CdF2, sheet | DFT (r2SCAN) (remark: without LO-TO splitting) | highest zone-center phonon: 324 cm-1
rock-salt lanthanum monoarsenide, -3.6% (001) biaxial strain | CHGNet 0.3.0 (machine-learned potential) (remark: without LO-TO splitting) | highest zone-center phonon: 114 cm-1
BaFe2HfO6 [P4/mmm] | MACE-MPA-0 (machine-learned potential) (remark: without LO-TO splitting) | highest zone-center phonon: 640 cm-1
GaSe, sheet, +0.5% uniaxial strain along a shortest lattice vector | DFT (r2SCAN) (remark: without LO-TO splitting) | highest zone-center phonon: 307 cm-1
CaTi2GeO6 [Fm-3m, cubic], pressure: 9 GPa | CHGNet 0.3.0 (machine-learned potential) (remark: without LO-TO splitting) | highest zone-center phonon: 969 cm-1
NaTl-type lithium aluminide, -0.75% (001) biaxial strain | DFT-PBEsol (remark: without LO-TO splitting) | highest zone-center phonon: 373 cm-1
Ge7C [Amm2, orthorhombic] | SevenNet-l3i5 (machine-learned potential) (remark: without LO-TO splitting) | highest zone-center phonon: 493 cm-1
Sn2GeSiN4 [Pmc21, orthorhombic] | PET-OMat-S (machine-learned potential) (remark: without LO-TO splitting) | highest zone-center phonon: 888 cm-1
K2PtC2 [P-3m1, trigonal] | CHGNet 0.3.0 (machine-learned potential) (remark: without LO-TO splitting) | highest zone-center phonon: 1726 cm-1 [measured: highest zone-centre phonon = 1840 cm⁻¹ (powder, Raman)]
Ge3C [P3m1, trigonal] | PET-OMAD-S (machine-learned potential) (remark: without LO-TO splitting) | highest zone-center phonon: 725 cm-1
Sc2InGa3N6 [P31m] | PET-OMat-S (machine-learned potential) (remark: without LO-TO splitting) | highest zone-center phonon: 632 cm-1
TiSi5N8 [R-3m, rhombohedral] | MACE-MPA-0 (machine-learned potential) (remark: without LO-TO splitting) | highest zone-center phonon: 892 cm-1
rock-salt InP [Fm-3m], on the lattice of InAs | DFT (LDA) (remark: without LO-TO splitting) | highest zone-center phonon: 112 cm-1 [measured: InP (F-43m): highest zone-centre phonon = 304 cm⁻¹ (at room temperature, by Raman scattering, on a single crystal)]
ZrSiO4 [F-43m] | DFT-PBEsol (remark: without LO-TO splitting) | highest zone-center phonon: 1049 cm-1 [measured: ZrSiO4 (zircon, tetragonal, I41/amd): highest zone-centre phonon = 1008 cm⁻¹ (Raman spectroscopy)]
SbAlSe2Te [R3m] | PET-OMAD-S+D3(BJ) (machine-learned potential) (remark: without LO-TO splitting) | highest zone-center phonon: 300 cm-1
HfSSe, nanosheet, biaxially strained in plane by +1.6% | DFT-PBEsol (remark: without LO-TO splitting) | highest zone-center phonon: 299 cm-1
SiGe3 [P-4m2, tetragonal], +2.4% (001) biaxial strain | GFN1-xTB (tight binding) (remark: without LO-TO splitting) | highest zone-center phonon: 303 cm-1
hcp Ag [P63/mmc], -1.2% biaxial strain in the (0001) plane | DFT (r2SCAN) (remark: without LO-TO splitting) | highest zone-center phonon: 164 cm-1
MnNi2Cu [Cmmm, orthorhombic] | MACE-MPA-0 (machine-learned potential) (remark: not the ground state; without LO-TO splitting) | highest zone-center phonon: 263 cm-1
tungsten mononitride (WN) [P63mc, hexagonal] | DFT-PBE (remark: without LO-TO splitting) | highest zone-center phonon: 699 cm-1
Sc4YN5 [R-3m] | PET-OMAD-S (machine-learned potential) (remark: without LO-TO splitting) | highest zone-center phonon: 644 cm-1
boron subphosphide (B6P) [R-3m, rhombohedral], pressure: 3 GPa | DFT (r2SCAN) (remark: without LO-TO splitting) | highest zone-center phonon: 1083 cm-1
cubic zirconium(IV) oxide [Fm-3m, cubic], pressure: 7.5 GPa | DFT-PBE (remark: without LO-TO splitting) | highest zone-center phonon: 574 cm-1 [measured: ZrO2 (monoclinic, P21/c) at ambient pressure: highest zone-centre phonon = 757 cm⁻¹ (highest Raman-active mode, Raman spectroscopy)]
ScAl3O6 [R-3, rhombohedral] | DFT (r2SCAN) (remark: without LO-TO splitting) | highest zone-center phonon: 732 cm-1
SnTe2O6 [Pa-3, cubic] | MACE-MPA-0 (machine-learned potential) (remark: without LO-TO splitting) | highest zone-center phonon: 756 cm-1
Mg2AuAg [Fm-3m, cubic] | PET-OMAD-S (machine-learned potential) (remark: without LO-TO splitting) | highest zone-center phonon: 254 cm-1
HgSe [P3221] | DFT (LDA) (remark: doubtful: it relaxed to a cell whose proportions differ from the given one's by over 8%; without LO-TO splitting) | highest zone-center phonon: 211 cm-1 [measured: HgSe (F-43m): highest zone-centre phonon = 132 cm⁻¹ (far-infrared reflectivity)]
NaInF4 [R-3m, rhombohedral] | PET-MAD-S 1.6 (machine-learned potential) (remark: without LO-TO splitting) | highest zone-center phonon: 490 cm-1
GeSi3 [P-4m2, tetragonal] | DFT-PBE (remark: without LO-TO splitting) | highest zone-center phonon: 478 cm-1 [measured: Si0.75Ge0.25 (diamond-type random alloy, Fd-3m): highest zone-centre phonon = 502 cm⁻¹ (film, 300 K, Raman scattering)]
TiSnSi2O8 [Pmmm, orthorhombic] | DFT-PBE (remark: without LO-TO splitting) | highest zone-center phonon: 856 cm-1
Ti7CN6 [R-3m] | PET-OMat-S (machine-learned potential) (remark: without LO-TO splitting) | highest zone-center phonon: 667 cm-1
ScTaCl8 [P2, monoclinic], +2% (001) biaxial strain | PBE+D3(BJ) (remark: without LO-TO splitting) | highest zone-center phonon: 404 cm-1